When the (10-10) facet of wurtzite ZnO (P6_3mc) (11.4 Å film) is calculated with GGA-PBE, the electron affinity is 4.91 eV. When it is measured, the electron affinity is 4.6 eV (single crystal, (10-10) face, sputtered and annealed, extrapolated to time zero after annealing, ARUPS).

We ran GGA-PBEsol on Pb substituting for Tl in a sheet of TlGeF3 (1 in 4) (remark: doubtful) and found that its electron affinity is 3.22 eV.

We ran rSCAN on the (1 1 0) facet of chalcopyrite BeSiN2 (I-42d) (8.6 Å film) and found that its electron affinity is 3.36 eV.

When a free-standing 2D crystal of Ge1 S1 Se1 Sn1 is calculated with PBE0@PBE, the electron affinity is 3.59 eV.

We ran r2SCAN+rVV10 on a free-standing 2D crystal of orthorhombic Au2 O4 S1 (Fddd) (4 layers) and found that its electron affinity is 4.33 eV.

When Zn substituting for Ga (site 1 of 4) in a sheet of In2Ga4SeS5 (1 in 12) is calculated with GGA-PBE, the electron affinity is 5.63 eV.

We ran HSE06@PBE on the (010) surface of Ge2N2O (Cmc21) (5.8 Å film) and found that its electron affinity is 4.41 eV.

We ran r²SCAN on the (11-20) facet of hexagonal Ca1 Cu1 P1 (P6_3/mmc) (4.0 Å film) and found that its electron affinity is 2.68 eV.

We ran DFT-LDA on the (11-20) facet of rhombohedral Al2 As1 P1 (R3m) (9.9 Å film) and found that its electron affinity is 4.88 eV.

When the (0 0 1) facet of cubic CsO4Cl (4.0 Å film) is calculated with GGA-PBEsol, the electron affinity is 0.89 eV.

When a free-standing 2D crystal of tetragonal O2 Pb1 Sn1 (P4/nmm) (4 layers) is calculated with DFT-LDA, the electron affinity is 3.23 eV.

When a sheet of Mo4SeS3Te4 is calculated with DFT-LDA (remark: doubtful), the electron affinity is 4.75 eV.

When the (001) surface of θ-Al2O3 (C2/m) (10.9 Å film) is calculated with AM05, the electron affinity is 3.82 eV. Measurements on Al2O3 (phase not stated) find an electron affinity of 1.92 eV.

We ran HSE06@PBE on the (11-20) facet of trigonal Al2 As1 Ga1 P2 (P3m1) (5.9 Å film) and found that its electron affinity is 4.88 eV.

We ran SCAN on a sheet of BiSbSe2Te (R3m) (2 layers) and found that its electron affinity is 4.81 eV.

We ran PBE+D3(BJ) on a sheet of InSbSe3 (R3m) (1 layer) (remark: doubtful) and found that its electron affinity is 4.58 eV.

We ran GGA-PBE on the (0 1 0) facet of orthorhombic Nb2 O5 (Pmmn) (19.3 Å film) and found that its electron affinity is 4.51 eV. Experiment gives Nb2 O5 (phase not stated) an electron affinity of 4.25 eV (from conduction band minimum versus vacuum).

We ran rev-vdW-DF2 on a free-standing 2D crystal of monoclinic Hf2 S2 Se1 Te1 (Pm) (2 layers) (remark: doubtful) and found that its electron affinity is 5.17 eV.

We ran GGA-PBE on the (11-20) facet of rhombohedral Al1 N4 Sc3 (R-3m) (6.2 Å film) and found that its electron affinity is 2.55 eV.

When the (1 0 0) facet of orthorhombic Co1 Mg1 O2 (Pmn2_1) (4.9 Å film) is calculated with PBE0 (remark: not the ground state; doubtful), the electron affinity is 2.17 eV.

When the (11-20) surface of MgIn2TiN4 (P-6m2) (8.8 Å film) is calculated with GGA-PBEsol, the electron affinity is 4.05 eV.

When a sheet of GaS (R3m) (4 layers) is calculated with PBE+D3(BJ), the electron affinity is 3.98 eV.

We ran GGA-PBEsol on the (0 1 0) facet of orthorhombic Br1 In1 (Cmcm) (12.1 Å film) and found that its electron affinity is 3.23 eV.

We ran rVV10 on a free-standing 2D crystal of 2H-WTe2 (P6_3/mmc) (3 layers) and found that its electron affinity is 3.83 eV.

When the (11-20) facet of trigonal Ga2 P1 Sb1 (P3m1) (8.1 Å film) is calculated with GGA-PBE, the electron affinity is 3.68 eV.

We ran GGA-PBEsol on the (0 0 1) facet of orthorhombic Pb3 S2 Se1 (Immm) (12.7 Å film) and found that its electron affinity is 3.62 eV.

We ran BLYP on the (0 1 0) facet of demicheleite-(I) (BiSI) (Pnma) (4.2 Å film) and found that its electron affinity is 3.67 eV. Experiment gives BiSI (Pnma) an electron affinity of 4.3 eV (film, nanostructure, UPS ionisation energy minus optical gap).

We ran DFT-LDA on a sheet of ZrSnS4 (P2/m) (1 layer) and found that its electron affinity is 6.58 eV.

When the (11-20) facet of trigonal Ge2 Si1 Sn1 (P3m1) (4.1 Å film, hydrogen-capped) is calculated with WC, the electron affinity is 2.72 eV.

When a free-standing 2D crystal of tetradymite-type Sb2SeTe2 (1 layer) is calculated with r2SCAN+D4, the electron affinity is 4.24 eV.

When the (11-20) surface of Al3PAsSb (P3m1) (8.2 Å film) is calculated with HSE06+D3(BJ), the electron affinity is 4.02 eV.

When the (0 0 1) facet of niningerite (MgS) (12.9 Å film) is calculated with r²SCAN, the electron affinity is 2.35 eV.